Calculated properties

monoclinic indium digermanate | GW (G0W0@PBEsol) | calculated widest DOS gap near the Fermi level E_F: 3.719 eV | calculated energy gap between occupied and unoccupied states: 3.719 eV; vs experimental value: band gap = 4.43 eV
Cs₂ThH₂S₄ in #2, Br_S (next to 2 Th), sublattice concentration 1/16 | r²SCAN+D4 (remark: doubtful) | calculated widest DOS gap near the Fermi level E_F: 2.970 eV
Cd₃AsCl₂Br in #6, Clᵢ (q = 0), cell size N_atoms = 28 | GGA-PBEsol | calculated widest DOS gap near the Fermi level E_F: 0.774 eV | calculated energy gap between occupied and unoccupied states: 0.000 eV
SrH4O2Cl2 in C2/c, Se substituting for Cl, 1 in 8 | r²SCAN | calculated widest DOS gap near the Fermi level E_F: 3.595 eV | calculated energy gap between occupied and unoccupied states: 0.963 eV
TiVO₄ in #29, Fe_V, sublattice concentration 1/8 | optPBE-vdW (remark: doubtful: the moment doesn't fit the electron count, so bands are partly filled on this k-mesh) | calculated widest DOS gap near the Fermi level E_F: 0.830 eV | calculated energy gap between occupied and unoccupied states: 0.000 eV
stannite Cu2ZnGeS4 in I-42m | r²SCAN0 | calculated widest DOS gap near the Fermi level E_F: 2.565 eV | calculated energy gap between occupied and unoccupied states: 2.565 eV; vs experimental value: band gap = 2.25 eV (stannite, 300 K, direct)
Sn2GeSi3N8 in C2/m | r²SCAN | calculated widest DOS gap near the Fermi level E_F: 1.546 eV | calculated energy gap between occupied and unoccupied states: 1.546 eV
ordered Ga₀.₇₅Al₀.₂₅Se₀.₆₂₅S₀.₃₇₅ in #156, V_Se (q = 0) (site 4 of 5), cell size N_atoms = 48 | DD-r²SCANH | calculated widest DOS gap near the Fermi level E_F: 1.338 eV | calculated energy gap between occupied and unoccupied states: 1.338 eV
BiInO₃ (bismuth indate) in #62, Tl_In, sublattice concentration 1/8 | B1WC | calculated widest DOS gap near the Fermi level E_F: 3.213 eV | calculated energy gap between occupied and unoccupied states: 3.213 eV
Ga₃Al₃P₂As₄ in #6, Sn_As (site 4 of 4), sublattice concentration 1/8 | rSCAN | calculated widest DOS gap near the Fermi level E_F: 0.586 eV | calculated energy gap between occupied and unoccupied states: 0.000 eV
MgH₂OCl₂ in #62, Se_Cl (4-fold site), 6.25% Se doping | HSE | calculated widest DOS gap near the Fermi level E_F: 3.407 eV | calculated energy gap between occupied and unoccupied states: 1.756 eV | total spin magnetic moment of the cell: 1 μB | max. atomic spin moment m_s: 0.532 μB
1T-titanium disulphide in #164 | HSE06+D3(BJ) | calculated widest DOS gap near the Fermi level E_F: 0.580 eV | calculated energy gap between occupied and unoccupied states: 0.580 eV; vs experimental value: band gap = 0.3 eV (CdI2 type, single crystal)
Ba₃Ti₂MnO₉ in #164, Mn_Ti (q = 0), cell size N_atoms = 45 | r²SCAN0 (remark: doubtful: the cells may differ in a second way, such as a distortion that only some of them made, so their differences needn't come from the stated change) | calculated widest DOS gap near the Fermi level E_F: 3.311 eV | calculated energy gap between occupied and unoccupied states: 3.311 eV
SrAl₂S₄ (strontium thioaluminate) in #66, V_Al (q = 0), cell size N_atoms = 28 | GGA-PBEsol | calculated widest DOS gap near the Fermi level E_F: 1.391 eV | calculated energy gap between occupied and unoccupied states: 0.000 eV
ordered Ge₀.₈Si₀.₂ in #8, P_Si (site 2 of 2), sublattice concentration 1/6 | HSE | calculated widest DOS gap near the Fermi level E_F: 0.802 eV | calculated energy gap between occupied and unoccupied states: 0.000 eV; vs experimental value: undoped Ge0.8Si0.2 (alloy, Fd-3m): band gap = 0.86 eV (single crystal)
BaGaTaO₅ in #15, Cd_Ga, sublattice concentration 1/4 | r²SCAN+rVV10 | calculated widest DOS gap near the Fermi level E_F: 3.675 eV | calculated energy gap between occupied and unoccupied states: 0.000 eV
In3Ga2P5 in I-4m2 | GGA-PBEsol | calculated widest DOS gap near the Fermi level E_F: 0.860 eV | calculated energy gap between occupied and unoccupied states: 0.860 eV
SbBrCl3 in P1 | HSE06+D3(BJ) (remark: doubtful) | calculated widest DOS gap near the Fermi level E_F: 2.394 eV
alpha-trizinc diphosphide | r²SCANh | calculated widest DOS gap near the Fermi level E_F: 1.230 eV | calculated energy gap between occupied and unoccupied states: 1.230 eV; vs experimental value: band gap = 1.5 eV (tetragonal, direct)
YSnF₇ in #4 | HISS | calculated widest DOS gap near the Fermi level E_F: 8.843 eV | calculated energy gap between occupied and unoccupied states: 8.843 eV
ordered Sn₀.₁₂₅Si₀.₃₇₅Ge₀.₅ in #42, Sn_Ge (q = 0) (site 4 of 4), cell size N_atoms = 32 | DD-RSH-CAM | calculated widest DOS gap near the Fermi level E_F: 0.813 eV | calculated energy gap between occupied and unoccupied states: 0.813 eV
ZnTiF₆ (zinc fluorotitanate) in #163, V_Zn (q = 0), cell size N_atoms = 48 | DD-r²SCANH | calculated widest DOS gap near the Fermi level E_F: 7.162 eV | calculated energy gap between occupied and unoccupied states: 1.323 eV | total spin magnetic moment of the cell: 2 μB | max. atomic spin moment m_s: 0.182 μB
KIrS₂ in #166 | HSE | calculated widest DOS gap near the Fermi level E_F: 2.317 eV | calculated energy gap between occupied and unoccupied states: 2.317 eV
wurtz-stannite Ag₂CdSiS₄, Tl_Cd, sublattice concentration 1/4 | M08-HX (remark: doubtful) | calculated widest DOS gap near the Fermi level E_F: 2.641 eV; vs experimental value: undoped Ag2CdSiS4 (Pmn21): band gap = 2.56 eV (powder, diffuse reflectance)
ordered In₀.₇₅Al₀.₂₅P₀.₅Sb₀.₅ in #42 | revPBE0 | calculated widest DOS gap near the Fermi level E_F: 1.363 eV | calculated energy gap between occupied and unoccupied states: 1.363 eV
FrKAg₂Te₂ in #164 | AM05 | calculated widest DOS gap near the Fermi level E_F: 0.402 eV | calculated energy gap between occupied and unoccupied states: 0.402 eV
A-type yttrium sesquioxide, Ba_Y, sublattice concentration 1/18 | optB86b-vdW (remark: doubtful: the moment doesn't fit the electron count, so bands are partly filled on this k-mesh) | calculated widest DOS gap near the Fermi level E_F: 4.159 eV | calculated energy gap between occupied and unoccupied states: 0.000 eV; vs experimental value: undoped Y2O3 (Ia-3): band gap = 5.6 eV (approximate)
MgHg₃Zn₂Te₆ in #156, Te_Hg (q = 0) (site 3 of 3), cell size N_atoms = 36 | HSE03 | calculated widest DOS gap near the Fermi level E_F: 0.734 eV | calculated energy gap between occupied and unoccupied states: 0.734 eV
NaHgBiF₆ in #143 | HSE | calculated widest DOS gap near the Fermi level E_F: 4.745 eV | calculated energy gap between occupied and unoccupied states: 4.745 eV
SrHfV2O8 in P-1, neutral V vacancy, 36-atom cell | GGA-PBEsol (remark: doubtful) | calculated widest DOS gap near the Fermi level E_F: 1.378 eV
cubic boron monoarsenide in #216, Sn_B, sublattice concentration 1/27 | HSE | calculated widest DOS gap near the Fermi level E_F: 1.690 eV | calculated energy gap between occupied and unoccupied states: 0.000 eV; vs experimental value: undoped BAs (zincblende, F-43m): band gap = 1.82 eV
FeAsO₄ (iron(III) arsenate) in #5 | DD-RSH-CAM | calculated widest DOS gap near the Fermi level E_F: 7.688 eV | calculated energy gap between occupied and unoccupied states: 7.688 eV | max. atomic spin moment m_s: 4.281 μB; vs experimental value: FeAsO4 (P21/c): ordered moment = 4.01 μB (for Fe, 4.2 K, time-of-flight neutron powder diffraction)